Simulation summary

With r²SCAN, we obtain for C11b Hf₂Cu an atomic volume of 19 Å³ per atom. Experiment gives it a volume of 18.64 Å³/atom (diffraction).

With GGA-PBE, we obtain for TmCo3B2 [P6/mmm] an atomic volume of 11 Å³ per atom. Measurements on it find a volume of 10.85 Å³/atom (diffraction).

Calculations on ScPt₂Al [Pnma] with r²SCAN yield a magnetic moment per atom of 0.0 μ_B/atom.

With HSE, we obtain for YThTeBr₅ [Pm] a calculated bandgap of 2.6 eV.

Calculations on AlB2-type chromium diboride [P6/mmm] with r²SCAN yield a density of 5.21 g/cm³, an energy above the lowest-energy combination of other phases of -12 meV/atom, an E_coh per atom of 5.64 eV/atom and a density of states at the Fermi level of 0.37 per eV per atom. As measured, it has a density of 5.15 g/cm³.

With GGA-PBE, we obtain for Pt₂Sn₃ [P6₃/mmc] a modulus of elasticity in shear of 30.2 GPa and a Young modulus of 83 GPa.

With r²SCAN, we obtain for HfFeRu₂ [Fm3̄m] a magnetic moment per atom of 1.1 μ_B/atom.

With r²SCAN, we obtain for Mo₂NiRuP₂ [P6̄2m] an atomic volume of 13 Å³ per atom.

With r2SCAN+rVV10, we obtain for Eu₃Ga₂F₈ [I4/mmm] a density of 6.02 g/cm³, an energy above the lowest-energy combination of other phases of 77 meV/atom, an E_coh per atom of 4.97 eV/atom and a density of states at the Fermi level of 1.09 per eV per atom.

With r²SCAN, we obtain for barium hexafluoroplumbate (BaPbF₆) [R3̄] a density of 6.33 g/cm³ and an E_coh per atom of 4.23 eV/atom.

Calculations on PH4Cl3 [Cmc21] with r2SCAN+D4 yield a density of 1.80 g/cm³ and an energy above the lowest-energy combination of other phases of 8 meV/atom.

Calculations on magnesium indium sulfide (MgIn₂S₄) [I4̄] with HSE yield a calculated bandgap of 3.0 eV.